hashemite (barium chromate(VI)); PBE0; computed smallest valence-to-conduction band separation at the same k-point 5.35 eV [experimental value: band gap 2.63 eV]
rock-salt MnO (Fm-3m); vdW-DF2; computed smallest valence-to-conduction band separation at the same k-point 1.43 eV
spinel ZnGa2O4 (Fd-3m), on the r2SCAN structure; G0W0 from r²SCAN, plus r²SCAN's shift by spin-orbit coupling; computed smallest valence-to-conduction band separation at the same k-point 5.23 eV
caesium silver antimony chloride double perovskite; BEEF-vdW; computed smallest valence-to-conduction band separation at the same k-point 2.52 eV
EuMg2Sb2 (P-3m1), on the r2SCAN+rVV10 structure; LC-ωPBE; computed smallest valence-to-conduction band separation at the same k-point 6.01 eV
trirhenium nonachloride (R-3m); PBE (remark: it relaxed far from the starting structure); computed smallest valence-to-conduction band separation at the same k-point 1.13 eV
demicheleite-(I) (bismuth thioiodide) (Pnma); r²SCAN0; computed smallest valence-to-conduction band separation at the same k-point 3.50 eV [experimental value: smallest direct gap 1.63 eV (room-temperature photoluminescence peak)]
chalcopyrite CuAlSe2 (I-42d), on the r2SCAN structure; CAM-B3LYP; computed smallest valence-to-conduction band separation at the same k-point 4.98 eV [experimental value: band gap 2.7 eV (chalcopyrite, 298 K)]